First-principles data

GGA-PBEsol predicts that Li6CdZn in R-3m (-2.4% biaxial strain in the (0001) plane) has a unit-cell parameter a of 4.448 Å, a cell parameter along the c axis of 22.66 Å, a density of 2.816 g cm⁻³, a mean nearest-neighbor separation of 2.711 Å, a minimum first-shell distance around Li of 2.696 Å and a longest Li bond length in the first coordination shell of 3.208 Å.
PBE+U gives V<sub>5</sub>Ca<sub>5</sub>O<sub>14</sub> in P1, No. 1 a unit-cell parameter a of 5.542 Å, a unit-cell edge length b of 5.560 Å and a cell parameter along the c axis of 11.54 Å.
GGA-PBEsol gives Cd5HgSe6 in P-3m1 (at 1 GPa) a unit-cell parameter a of 3.957 Å, a cell parameter along the c axis of 19.52 Å, a density of 7.758 g cm⁻³, a mean nearest-neighbor separation of 2.800 Å, a minimum first-shell distance around Se of 2.794 Å and a longest Se bond length in the first coordination shell of 2.835 Å.
rev-vdW-DF2 gives ordered W<sub>0.25</sub>Mo<sub>0.75</sub>Se<sub>2</sub> in P-6m2, No. 187 a unit-cell parameter a of 3.303 Å, a cell parameter along the c axis of 26.08 Å, a density of 7.438 g cm⁻³ and a mean nearest-neighbor separation of 2.541 Å.
GGA-PBE predicts that YMn6Al6 in Immm has a unit-cell parameter a of 5.118 Å, a unit-cell edge length b of 8.518 Å and a cell parameter along the c axis of 8.686 Å.
LDA predicts that ordered Ga<sub>0.8</sub>Al<sub>0.2</sub>P<sub>0.4</sub>As<sub>0.6</sub> in R3m, No. 160 has a unit-cell parameter a of 3.914 Å, a cell parameter along the c axis of 47.89 Å, a density of 4.646 g cm⁻³, a mean nearest-neighbor separation of 2.383 Å, a minimum first-shell distance around Ga of 2.345 Å and a longest Ga bond length in the first coordination shell of 2.429 Å.
GGA-PBE predicts that PbCrEr in P-62m, No. 189 has a unit-cell parameter a of 8.024 Å and a cell parameter along the c axis of 3.755 Å.
r²SCAN predicts that NbTaO<sub>5</sub> in P1, No. 1 has a unit-cell parameter a of 7.021 Å, a unit-cell edge length b of 7.148 Å, a cell parameter along the c axis of 7.233 Å, a density of 6.536 g cm⁻³ and a mean nearest-neighbor separation of 1.923 Å.
PBE+D3(BJ) predicts that 1T-platinum ditelluride has a unit-cell parameter a of 4.052 Å, a cell parameter along the c axis of 5.081 Å, a density of 10.35 g cm⁻³ and a mean nearest-neighbor separation of 2.705 Å. In experiments on it, a = 4.026, c = 5.221 Å (Cd(OH)2 type, 293 K, X-ray powder diffraction) and the density is 9.8 g/cm³ (CdI2 type, single crystal, slightly Pt-deficient, trace S, hydrostatic weighing).
GGA-PBE predicts that orthorhombic tungsten diphosphide ((001)-plane biaxial strain: -1.2%) has a unit-cell parameter a of 3.150 Å, a unit-cell edge length b of 11.08 Å, a cell parameter along the c axis of 5.046 Å, a density of 9.271 g cm⁻³, a mean nearest-neighbor separation of 2.267 Å and a minimum first-shell distance around W of 2.474 Å. Experimentally, WP2 (Cmc21) has a = 3.168, b = 11.165, c = 4.975 Å (295 K, X-ray diffraction, on the paper's own axes). Experimentally, unstrained WP2 (MoP2 type, Cmc21) has a density of 9.17 g/cm³.
GGA-PBEsol predicts that Ca2Mg2HfScGe4 in Amm2 (-1.6% biaxial strain in the (001) plane) has a unit-cell parameter a of 4.030 Å, a unit-cell edge length b of 10.09 Å, a cell parameter along the c axis of 9.869 Å, a density of 5.321 g cm⁻³, a mean nearest-neighbor separation of 2.697 Å and a minimum first-shell distance around Ge of 2.426 Å.
PBE+D3(BJ) gives ordered BiSbSe<sub>1.5</sub>Te<sub>1.5</sub> in Cm, No. 8 ((001)-plane biaxial strain: +3%) a unit-cell parameter a of 20.29 Å, a unit-cell edge length b of 4.324 Å, a cell parameter along the c axis of 7.121 Å, a density of 6.899 g cm⁻³, a mean nearest-neighbor separation of 2.926 Å and a minimum first-shell distance around Bi of 2.889 Å.
GGA-PBE predicts that CaSbBr in Fmmm has a unit-cell parameter a of 6.954 Å, a unit-cell edge length b of 8.991 Å, a cell parameter along the c axis of 11.51 Å, a density of 4.463 g cm⁻³ and a mean nearest-neighbor separation of 2.939 Å.
GGA-PBE gives ordered PtGe<sub>0.5</sub>Si<sub>0.5</sub> in P2<sub>1</sub>/m, No. 11 ((010)-plane biaxial strain: +0.5%) a unit-cell parameter a of 5.762 Å, a unit-cell edge length b of 3.655 Å, a cell parameter along the c axis of 6.164 Å, a density of 12.56 g cm⁻³, a mean nearest-neighbor separation of 2.462 Å and a minimum first-shell distance around Pt of 2.421 Å.
GGA-PBE predicts that a two-dimensional structure of ordered In<sub>0.5</sub>Ga<sub>0.5</sub>Se has a unit-cell parameter a of 6.831 Å, a mean nearest-neighbor separation of 2.532 Å and a distance between the outermost atomic planes of 5.117 Å.
r²SCAN gives In<sub>5</sub>CuS<sub>4</sub>Se<sub>4</sub> in Cmm2, No. 35 a unit-cell parameter a of 7.998 Å, a unit-cell edge length b of 8.195 Å, a cell parameter along the c axis of 11.34 Å, a density of 4.833 g cm⁻³, a mean nearest-neighbor separation of 2.462 Å and a minimum first-shell distance around In of 2.452 Å.
GGA-PBEsol predicts that carbon dioxide in Ima2, No. 46 has a unit-cell parameter a of 8.601 Å, a unit-cell edge length b of 6.394 Å, a cell parameter along the c axis of 4.036 Å, a density of 2.634 g cm⁻³, a mean nearest-neighbor separation of 1.386 Å and a minimum first-shell distance around C of 1.376 Å. In experiments on CO2 (solid, Pa-3), the density is 1.6 g/cm³.
GGA-PBEsol predicts that FePt in R-3m (no spin) has a unit-cell parameter a of 2.646 Å, a cell parameter along the c axis of 12.55 Å, a density of 16.43 g cm⁻³ and a mean nearest-neighbor separation of 2.590 Å. Experiment gives FePt (P4/mmm) a density of 15.5 g/cm³ (equiatomic permanent-magnet alloy).
GGA-PBEsol gives PbB<sub>2</sub>CGe in Ima2, No. 46 (P = 9 GPa) a unit-cell parameter a of 7.995 Å, a unit-cell edge length b of 6.393 Å, a cell parameter along the c axis of 5.494 Å, a density of 7.414 g cm⁻³ and a mean nearest-neighbor separation of 1.846 Å.
GGA-PBE gives ScGe2NbO6 in Amm2 (-1% biaxial strain in the (001) plane) a unit-cell parameter a of 7.847 Å, a unit-cell edge length b of 5.824 Å, a cell parameter along the c axis of 6.089 Å, a density of 4.525 g cm⁻³, a mean nearest-neighbor separation of 1.927 Å and a minimum first-shell distance around Nb of 1.823 Å.
GGA-PBEsol predicts that ThGa2 in P6/mmm (-1.5% biaxial strain in the (0001) plane) has a unit-cell parameter a of 4.157 Å, a cell parameter along the c axis of 4.257 Å, a density of 9.685 g cm⁻³, a mean nearest-neighbor separation of 2.669 Å, a minimum first-shell distance around Ga of 2.400 Å and a longest Ga bond length in the first coordination shell of 2.400 Å. Measurements on unstrained ThGa2 (P6/mmm) find a = 4.249, c = 4.253 Å (diffraction).
PBE+U predicts that FeTlF<sub>4</sub> in C2/c, No. 15 has a unit-cell parameter a of 13.72 Å, a unit-cell edge length b of 5.347 Å, a cell parameter along the c axis of 5.573 Å and a conventional unit cell angle β of 108.1 °.
GGA-PBEsol predicts that Ga<sub>2</sub>InP<sub>2</sub>As in I-4m2, No. 119 has a unit-cell parameter a of 3.996 Å, a cell parameter along the c axis of 17.02 Å, a density of 4.778 g cm⁻³ and a mean nearest-neighbor separation of 2.418 Å.
r²SCAN predicts that Ti<sub>3</sub>LaSi<sub>4</sub> in Pm, No. 6 ((010)-plane biaxial strain: -2.4%) has a unit-cell parameter a of 5.077 Å, a unit-cell edge length b of 3.762 Å, a cell parameter along the c axis of 7.235 Å, a density of 4.748 g cm⁻³, a mean nearest-neighbor separation of 2.535 Å and a minimum first-shell distance around Si of 2.410 Å.
GGA-PBE gives Co<sub>2</sub>Nb in P6<sub>4</sub>22, No. 181 (P = 4.5 GPa) a unit-cell parameter a of 4.532 Å, a cell parameter along the c axis of 6.420 Å, a density of 9.195 g cm⁻³, a mean nearest-neighbor separation of 2.507 Å and an average of the 10 shortest interatomic distances from the Co site of 2.573 Å.
PBE+D3(BJ) gives ordered WS<sub>1.75</sub>Se<sub>0.25</sub> in P3m1, No. 156 (+2.4% uniaxial strain parallel to [1-100]) a unit-cell parameter a of 3.221 Å, a cell parameter along the c axis of 24.33 Å, a density of 8.003 g cm⁻³, a mean nearest-neighbor separation of 2.419 Å, a minimum first-shell distance around Se of 2.521 Å and a longest Se bond length in the first coordination shell of 2.539 Å.
GGA-PBE predicts that Sn<sub>4</sub>Fe<sub>4</sub>Y<sub>3</sub> in Immm, No. 71 has a unit-cell parameter a of 4.590 Å, a unit-cell edge length b of 6.936 Å and a cell parameter along the c axis of 14.38 Å.
GGA-PBEsol gives Ga3AlO6 in Cm (at 6 GPa) a unit-cell parameter a of 11.96 Å, a unit-cell edge length b of 2.977 Å, a cell parameter along the c axis of 5.732 Å, a density of 5.568 g cm⁻³, a mean nearest-neighbor separation of 1.840 Å and a minimum first-shell distance around Ga of 1.819 Å.
r2SCAN+D3(BJ) gives SnSeS in P3m1 a unit-cell parameter a of 3.743 Å, a cell parameter along the c axis of 12.17 Å, a density of 5.169 g cm⁻³ and a mean nearest-neighbor separation of 2.626 Å.
GGA-PBEsol gives AlInNSb in P3m1, No. 156 a unit-cell parameter a of 3.877 Å, a cell parameter along the c axis of 6.567 Å, a density of 5.393 g cm⁻³, a mean nearest-neighbor separation of 2.157 Å, a minimum first-shell distance around N of 1.863 Å and a longest N bond length in the first coordination shell of 1.863 Å.
GGA-PBEsol predicts that SnCuLa in P6<sub>3</sub>/mmc, No. 194 has a unit-cell parameter a of 4.537 Å, a cell parameter along the c axis of 8.098 Å, a density of 7.388 g cm⁻³ and a mean nearest-neighbor separation of 2.850 Å. In experiments on it, a = 4.583, c = 8.173 Å (powder and single-crystal XRD).
GGA-PBE gives AlFeLa<sub>2</sub>O<sub>6</sub> in P4/mmm, No. 123 (P = 5 GPa) a unit-cell parameter a of 3.787 Å, a cell parameter along the c axis of 7.645 Å, a density of 6.915 g cm⁻³, a mean nearest-neighbor separation of 2.046 Å, a minimum first-shell distance around Al of 1.879 Å and a longest Al bond length in the first coordination shell of 1.894 Å.